First-principles data

LDA predicts that Mg2SnSiN4 (I-4, no. 82) (biaxial ε∥ = -1.5%, (100) plane) (remark: doubtful) has a harmonic average of the effective mass of holes over crystal directions of 0.999 m_0.
TPSS gives TiSnS4 (P-3m1, no. 164) (+2.4% biaxial strain in (0001), no Poisson relaxation) a computed minimum direct band gap of 0.467 eV.
PBE0@PBE predicts that K2TeCl3I3 (R3m, no. 160) has a computed Eg of 3.1 eV.
PBE predicts that Zr3TiNb2N6 (Pm) (+1% uniaxial strain along [100]) has a mean atomic volume of 11 Å³/atom.
r2SCAN predicts that TaNb3C3 (R3m) (+1% biaxial strain in the (0001) plane) has a density of states within about 0.2 eV of the Fermi energy of 0.294 states/eV per atom, an energy difference ΔE with respect to the unstrained lattice of 4.317 meV per atom and a mean in-plane normal stress in the tension-positive convention of 5.453 GPa.
PBE+D3(BJ) gives ordered VS1.5Se0.5 (P3m1, no. 156) (remark: doubtful) a density of states within about 0.4 eV of the Fermi energy of 0.605 states/eV per atom and a spin polarisation near the Fermi level of -0.48 %.
TPSS gives Zr2TiGeO8 (Cm, no. 8) (+3% biaxial strain in (100), no Poisson relaxation) a computed Eg of 3.2 eV.
MS2 gives a 2D sheet of ZrPtS2Se2 (remark: doubtful) a CBM depth below vacuum of 5.2 eV.
PBEsol predicts that Ni4PtGe (P-6m2) has a density of states within about 0.2 eV of the Fermi energy of 1.322 states/eV per atom.
PBE0 predicts that alpha-Si3N4 (P31c) has a computed Eg of 6.9 eV. Experimentally, it has an optical gap of 5.6 eV (powder, diffuse reflectance edge).
LAK gives Sn2GeSi2 (Imm2) (remark: doubtful: the gap is so narrow that the bands may be crossed or inverted) a computed minimum direct band gap of 0.102 eV.
RPBE gives Ru2Ni (Fm-3m, no. 225) (cell parameters taken from Fe2Ni) a net magnetization of 0.0 μ_B/atom.
PBEsol gives Zn6S5Se (P3m1, no. 156) a lattice parameter along the a axis of 3.820 angstrom, a unit cell dimension c of 18.76 angstrom, a ρ_calc of 4.424 g cm⁻³ and a mean nearest-neighbour distance of 2.329 angstrom.
PBEsol gives C14 Laves phase TiFe2 (P6_3/mmc, no. 194) (biaxial ε∥ = +2%, (11-20) plane) a mean atomic volume of 12 Å³/atom. Experimentally, unstrained TiFe2 (P63/mmc) has a volume of 12.89 Å³/atom (diffraction).
r2SCAN+D3(BJ) gives CuIn (R-3m) a density of states within about 0.2 eV of the Fermi energy of 0.356 states/eV per atom and an average band velocity magnitude at EF of 12.43 10⁵ m/s.
PBEsol gives yttrium trifluoride (YF3) (Pm-3m, no. 221) a bulk elastic modulus of 78 GPa.
optB88-vdW gives HfVRe (Imma, no. 74) (uniaxially strained by +1% along [100]) a density of states within about 0.2 eV of the Fermi energy of 0.530 states/eV per atom.
r2SCAN gives In3AlB2As6 (Cm, no. 8) (pressurized to 2.5 GPa) a computed Eg of 0.0 eV.
SevenNet-l3i5 (machine-learned potential) gives CrFeSTe (P3m1, no. 156) (remark: doubtful: it relaxed to a cell whose proportions differ from the given one's by over 8%) a GH of 31.54 GPa, an E_VRH of 78.68 GPa, an elastic modulus C11 of 121.0 GPa, an elastic modulus C12 of 52.61 GPa, an elastic modulus C13 of 30.49 GPa and an elastic modulus C33 of 51.68 GPa.
r2SCANh gives GaScO3 (R-3c, no. 167) a computed Eg of 4.7 eV.
r2SCAN gives InGa2P3 (P3m1) a computed minimum direct band gap of 1.482 eV.
PBE predicts that Pt3Pd3GeSi2 (Amm2) has a density of states within about 0.2 eV of the Fermi energy of 0.199 states/eV per atom.
PET-OMat-S (machine-learned potential) predicts that silicon-III has a mean atomic volume of 18 Å³/atom. Experiment gives Si (Ia-3) a volume of 18.26 Å³/atom (diffraction).
SevenNet-l3i5 (machine-learned potential) gives ordered AlP0.25As0.75 (Pmm2, no. 25) (biaxial ε∥ = -1.6%, (001) plane) an energy difference ΔE with respect to the unstrained lattice of 3.474 meV per atom and a mean in-plane normal stress in the tension-positive convention of -1.535 GPa.
rigid-ion Morse (force field) predicts that high-temperature clinoenstatite (MgSiO3) (C2/c) (-3% biaxial strain in the (001) plane) has a mean atomic volume of 11 Å³/atom. Experiment gives unstrained MgSiO3 (Pbca) a volume of 10.40 Å³/atom (diffraction).
PBE gives Y3ScIn4Al4N12 (P3m1) (remark: doubtful: it includes the strain energy of another functional's geometry) a ΔEf of -0.7 eV per atom.
PBE gives HfZrGe2O8 (I-4, no. 82) (biaxial ε∥ = +2%, (001) plane) a conduction-band effective mass of 0.83 m_0.
PBEsol predicts that Li2TaNbO6 (R3, no. 146) (biaxial ε∥ = +1.5%, (10-10) plane) has a unit cell dimension c of 14.40 angstrom, a ρ_calc of 5.634 g cm⁻³, a mean nearest-neighbour distance of 1.949 angstrom, a minimum first-shell coordination distance d_min of Ta of 1.906 angstrom, a first-shell Ta bond distance (max.) of 2.106 angstrom and an out-of-plane strain normal to (10-10) of -0.896 %.
r2SCAN gives SrTi2SnO6 (P4/mmm) a ΔEf of -2.9 eV per atom.
PBE predicts that SrBaRhO4 (I4mm) (remark: doubtful) has a net magnetization of 0.0 μ_B/atom.
LDA gives NaAg2PS4 (I-42m, no. 121) (uniaxially strained by -3.6% along [001], zero transverse strain) a mean nearest-neighbour distance of 2.227 angstrom, a minimum first-shell coordination distance d_min of S of 2.042 angstrom and a first-shell S bond distance (max.) of 2.042 angstrom.
rev-vdW-DF2 gives ordered Sn0.5Ge0.5Se (Pmc2_1, no. 26) (uniaxially strained by +2% along [100]) a lattice parameter along the a axis of 4.111 angstrom, a unit cell dimension b of 4.375 angstrom, a unit cell dimension c of 11.31 angstrom, a ρ_calc of 5.704 g cm⁻³, a mean nearest-neighbour distance of 2.644 angstrom and a minimum first-shell coordination distance d_min of Sn of 2.823 angstrom.